{"formula": "GaAl2B2N5", "sg": "Cm", "case": "-2% uniaxial strain along [001]", "xc": "PBEsol", "remark": "doubtful", "hole eff. mass (directional harmonic avg.) [m_e]": 0.881}
{"formula": "La3NbO7", "sg": "Cmcm", "xc": "LDA (VWN)", "hole eff. mass (directional harmonic avg.) [m_e]": 2.118}
{"formula": "cubic BaTiO3", "sg": "Pm-3m", "case": "+1.5% biaxial strain in the (001) plane", "xc": "PBEsol", "remark": "doubtful", "hole eff. mass (directional harmonic avg.) [m_e]": 1.122}
{"formula": "SnGe3Si2N8", "sg": "Pm", "xc": "PBEsol", "hole eff. mass (directional harmonic avg.) [m_e]": 1.399}
{"formula": "YAl6InN8", "sg": "C2/m", "case": "at 12 GPa", "xc": "LDA", "hole eff. mass (directional harmonic avg.) [m_e]": 0.688}
{"formula": "NaLiSe", "sg": "F-43m", "case": "-1.5% biaxial strain in the (001) plane", "xc": "LDA", "hole eff. mass (directional harmonic avg.) [m_e]": 0.648, "E_strain [meV per atom]": 2.002, "average in-plane stress (tensile positive) [GPa]": -0.992}
{"formula": "NaLi2F3", "sg": "I4/mmm", "case": "+1% uniaxial strain along [001]", "xc": "PBE", "remark": "doubtful", "hole eff. mass (directional harmonic avg.) [m_e]": 2.401}
{"formula": "gamma-WO3", "case": "+1.6% biaxial strain in the (001) plane", "xc": "PBEsol", "remark": "doubtful", "hole eff. mass (directional harmonic avg.) [m_e]": 1.766}
{"formula": "SnPb3O4", "sg": "I4mm", "case": "+1.2% biaxial strain in the (001) plane", "xc": "SCAN", "hole eff. mass (directional harmonic avg.) [m_e]": 2.864}
{"formula": "SnSi7C8", "sg": "R3m", "case": "+1% biaxial strain in the (0001) plane", "xc": "PBE", "hole eff. mass (directional harmonic avg.) [m_e]": 0.624, "E_strain [meV per atom]": 3.466, "average in-plane stress (tensile positive) [GPa]": 4.955}
{"formula": "Ge5STe4", "sg": "Cm", "case": "+2.4% biaxial strain in the (001) plane, other dimensions held", "xc": "GLLB-SC", "hole eff. mass (directional harmonic avg.) [m_e]": 0.339}
{"formula": "WMoS2Se2", "case": "nanosheet", "xc": "r2SCAN", "hole eff. mass (directional harmonic avg.) [m_e]": 0.486}
{"formula": "HgZn2S3", "sg": "P3m1", "case": "+1% biaxial strain in the (0001) plane", "xc": "r2SCAN", "hole eff. mass (directional harmonic avg.) [m_e]": 0.444, "E_strain [meV per atom]": 1.587, "average in-plane stress (tensile positive) [GPa]": 1.163}
{"formula": "Al3BP2As2", "sg": "Pmm2", "xc": "revPBE+D3", "hole eff. mass (directional harmonic avg.) [m_e]": 0.295}
{"formula": "SrCaAsI", "sg": "Pmm2", "case": "+1% biaxial strain in the (001) plane, other dimensions held", "xc": "PBEsol", "hole eff. mass (directional harmonic avg.) [m_e]": 0.849, "E_strain [meV per atom]": 1.120, "average in-plane stress (tensile positive) [GPa]": 0.451}
{"formula": "CaLa4HgSe8", "sg": "I-4", "xc": "PBE", "remark": "doubtful", "hole eff. mass (directional harmonic avg.) [m_e]": 0.327}
{"formula": "KYTi2O6", "sg": "Amm2", "xc": "PBE", "hole eff. mass (directional harmonic avg.) [m_e]": 1.415}
{"formula": "NbOCl3", "sg": "P-421m", "case": "+3.6% uniaxial strain along [100], other dimensions held", "xc": "r2SCAN+D3(BJ)", "remark": "doubtful", "hole eff. mass (directional harmonic avg.) [m_e]": 3.251}
{"formula": "LiCuCl2", "sg": "R-3m", "xc": "LDA", "hole eff. mass (directional harmonic avg.) [m_e]": 1.704}
{"formula": "wurtzite CuCl", "case": "+1.6% uniaxial strain along [1-100], other dimensions held", "xc": "LDA", "hole eff. mass (directional harmonic avg.) [m_e]": 0.672, "experimental value": "unstrained CuCl (F-43m): hole mass 2 m_e (experimental value from a literature table)"}
{"formula": "HfTiSnSiO8", "sg": "I-4m2", "xc": "PBE", "hole eff. mass (directional harmonic avg.) [m_e]": 1.463}
{"formula": "WMo3S8", "sg": "Pmm2", "case": "-0.75% biaxial strain in the (010) plane", "xc": "r2SCAN+D3(BJ)", "hole eff. mass (directional harmonic avg.) [m_e]": 0.742, "E_strain [meV per atom]": 2.009, "average in-plane stress (tensile positive) [GPa]": -2.271}
{"formula": "tetragonal SrHfO3", "sg": "I4/mcm", "xc": "PBE", "remark": "doubtful", "hole eff. mass (directional harmonic avg.) [m_e]": 2.592}
{"formula": "Bi2RuTiO6", "sg": "R3", "xc": "LDA", "remark": "doubtful: the gap is so narrow that the bands may be inverted", "hole eff. mass (directional harmonic avg.) [m_e]": 1.517}
{"formula": "ScAlO3", "sg": "R3", "case": "-1% biaxial strain in the (0001) plane", "xc": "PBEsol", "remark": "doubtful", "hole eff. mass (directional harmonic avg.) [m_e]": 3.471}
{"formula": "Ga2AlN3", "sg": "P63mc", "case": "+1.12% shear strain between [0001] and [11-20]", "xc": "PBE+D4", "hole eff. mass (directional harmonic avg.) [m_e]": 0.567}
{"formula": "SnGeS2", "sg": "P4mm", "xc": "r2SCAN+rVV10", "hole eff. mass (directional harmonic avg.) [m_e]": 0.309}
{"formula": "Al4TeSeS2", "sg": "P3m1", "case": "at 6 GPa", "xc": "r2SCAN+D3(BJ)", "hole eff. mass (directional harmonic avg.) [m_e]": 0.301}
{"formula": "AlInGa2O6", "sg": "R3", "case": "on the lattice of ScInGa2O6", "xc": "PBEsol", "remark": "doubtful", "hole eff. mass (directional harmonic avg.) [m_e]": 1.769}
{"formula": "Ag3SCl", "sg": "R3", "xc": "r2SCAN", "hole eff. mass (directional harmonic avg.) [m_e]": 2.121}
{"formula": "SrTiO3", "sg": "P4mm", "xc": "GLLB-SC", "remark": "doubtful", "hole eff. mass (directional harmonic avg.) [m_e]": 1.312}
{"formula": "GaP", "sg": "R-3m", "case": "-2.4% biaxial strain in the (10-10) plane, other dimensions held", "xc": "mBJ", "hole eff. mass (directional harmonic avg.) [m_e]": 0.323, "experimental value": "unstrained GaP (F-43m): hole mass 0.6 m_e (single value)"}